Computed values

When CsBr (Pm-3m) is measured, the band gap is 7.3 eV (CsCl type, mostly low-temperature values). Within PBE+D3(BJ), CsCl-type CsBr (space group Pm-3m, cubic) is found to have a theoretical bandgap of 4.73 eV.
Within PBEsol, an isolated sheet of HfSnS<sub>2</sub>Te<sub>2</sub> (space group Pm, monoclinic) (1 layer) (remark: doubtful) is found to have a WF of 5.45 eV.
Within PBE, a neutral indium-site vacancy in In<sub>2</sub>GaTe<sub>3</sub> (space group P-3m1, trigonal) (24-atom cell) (remark: doubtful) is found to have an average DOS within approximately ±0.4 eV of the Fermi level of 0.397 states/eV per atom.
a (11-20)-oriented InGa<sub>2</sub>AsSb<sub>2</sub> surface (space group P3m1, trigonal) (8.6 Å film) was studied in PBE+D3(BJ), where its conduction band minimum below the vacuum level equals 3.90 eV.
Within r2SCAN, Ga<sub>2</sub>ScInO<sub>6</sub> (space group R3, rhombohedral) is found to have a theoretical largest gap near E<sub>F</sub> of 3.534 eV and a theoretical HOMO-LUMO energy gap ΔE<sub>HL</sub> of 3.534 eV.
LaCo<sub>2</sub>Ge (space group R-3m, rhombohedral) was studied in SevenNet-0 (machine-learned potential), where its mean atomic volume equals 18.3 A^3/atom.
Within r2SCAN, a neutral hafnium-site vacancy in ordered Hf<sub>0.5</sub>Ti<sub>0.5</sub>N (space group P4/mmm, tetragonal) (32-atom cell) is found to have an average nearest-neighbor outward relaxation at the defect site of 0.033 Å and a greatest distance moved by any host atom of 0.111 Å.
Within PBE, the (100) surface of HfZrSi4 (space group Pmma) (5.5 Å film) is found to have an average DOS within approximately ±0.2 eV of the Fermi level of 0.480 states/eV per atom.
In the lab, Tb (P63/mmc) shows a volume of 32.13 Å³/atom (diffraction). Within PBEsol, hcp Tb (space group P63/mmc) is found to have a mean atomic volume of 29.1 A^3/atom.
A sheet of WAsBr (space group Pm) (2 layers) was studied in rev-vdW-DF2, where its cleavage energy E<sub>cl</sub> equals 0.48 J m-2.
GaP (space group R-3m) was studied in r2SCAN, where its a equals 3.841 Å and its length of lattice vector c equals 19.11 Å.
The (11-20) surface of Ni2Al5 (space group R-3m) (5.7 Å film) was studied in r2SCAN (remark: doubtful: the k-mesh, or the interpolation on it, may be too coarse), where its average DOS within approximately ±0.2 eV of the Fermi level equals 0.592 states/eV per atom.